SrSnZr2O6 in R3, pressurized to 4 GPa | MS-B86bl | directional harmonic mean hole mass ⟨1/mh*⟩⁻¹: 2.120 m₀
C10H5ClF2P2OS in P-1 | rVV10 | mass density: 1.755 g/cm3 | nearest-neighbor distance averaged over all atoms: 1.326 angstrom | unit cell dimension a: 7.225 angstrom | lattice parameter b: 8.191 angstrom | c: 11.05 angstrom
Sr4Ag3Sn in Pmm2, +1% (001) biaxial strain | r2SCAN (remark: doubtful) | strain energy per atom: 0.928 meV/atom
Pd3Ag2 in P4/mmm, +1% (001) biaxial strain | LDA | mean density of states in a window of roughly ±0.2 eV centred on EF: 0.866 states/eV per atom
Gd3InO in Pm-3m | BEEF-vdW | E_f: -1.41 eV/atom
C14H12N2O4 in P-1, pressurized to 1.5 GPa | LDA (remark: doubtful: it relaxed to a cell whose proportions differ from the given one's by over 8%) | volume per atom: 7.8 Å³ per atom [measured: C14H12N2O4 (P-1) at ambient pressure: volume 9.58 Å³/atom (150 K, diffraction)]
TaW7 in P4/mmm | MS-PBEl | volume per atom: 16.0 Å³ per atom
C10H8Cl2AgI2N2 in P-1, -3.6% biaxial strain in the (001) plane | r²SCAN+D3(BJ) | unit cell dimension a: 3.888 angstrom | lattice parameter b: 8.121 angstrom | c: 10.45 angstrom | mass density: 3.006 g/cm3 | nearest-neighbor distance averaged over all atoms: 1.365 angstrom | minimum distance from Cl to its nearest neighbors: 2.489 angstrom
MgMnSe2 in P-4m2, at 1.5 GPa | WC | largest on-site spin moment: 4.163 μ_B
FeCo4Ni2 in R3m, -1% (0001) biaxial strain | SevenNet-0 (machine-learned potential) | strain energy per atom: 2.729 meV/atom | half-trace of the in-plane stress tensor (compression negative): -4.400 GPa
Ba2MgMnO6 in Fm-3m | r2SCAN | mean density of states in a window of roughly ±0.2 eV centred on EF: 0.861 states/eV per atom | spin polarisation of the electronic states near the Fermi level: 98.99 % | largest on-site spin moment: 2.317 μ_B
Hf5Fe4Ge in P4/mmm | PET-OMat-S (machine-learned potential) | E_f: -0.31 eV/atom
Cs4AuI2Cl in P-1, on the lattice of Rb4AuI2Cl | r2SCAN | computed minimum vertical band gap: 3.700 eV
gallium in R-3m | PBEsol | volume per atom: 22.0 Å³ per atom [measured: Ga (Cmcm): volume 18.63 Å³/atom (220 K, diffraction)]
Cr5NiS8 in P2/m | HSE06 (remark: doubtful) | net spin moment: 1.00 μ_B/atom
CBr2Se4 in Pna21, +1.5% uniaxial deformation along [010] | v2-sregTM | electron effective mass: 0.55 m₀
CaMgS2 in Pmmn | PBEsol | directional harmonic mean hole mass ⟨1/mh*⟩⁻¹: 0.593 m₀ | G_Hill: 16.99 GPa | E_VRH: 46.50 GPa | Voigt-Reuss-Hill Poisson ratio ν_VRH: 0.368 | longitudinal acoustic velocity (polycrystalline average): 5.669 km/s
ZrSn2PtS8 in P3m1, +2% uniaxial strain along [1-100] | rev-vdW-DF2 (remark: doubtful) | electron effective mass: 0.61 m₀
RaBi2O6 in P-31m | PET-MAD-S 1.6 (machine-learned potential) | lowest q = 0 optical phonon frequency ν_opt (minus sign if imaginary): 83.75 1/cm
ordered Hf0.25Ti0.75Si0.5Ge0.5 in Pm, +1% uniaxial deformation along [001] | PET-MAD-S 1.6 (machine-learned potential) | volume per atom: 16.0 Å³ per atom
Ti6Al3C2N in P6322, -1.5% biaxial strain in the (0001) plane | PET-OMat-S (machine-learned potential) | volume per atom: 13.4 Å³ per atom
Cu2ZnTiS2Se2 in P1 | r2SCAN (remark: doubtful) | directional harmonic mean hole mass ⟨1/mh*⟩⁻¹: 0.798 m₀
Na2Li2CaBi2 in R-3m | r²SCAN+SOC | E_f: -0.69 eV/atom
Mn3Pb in Pm-3m | PET-OMat-S (machine-learned potential) (remark: not the ground state) | bulk modulus: 37 GPa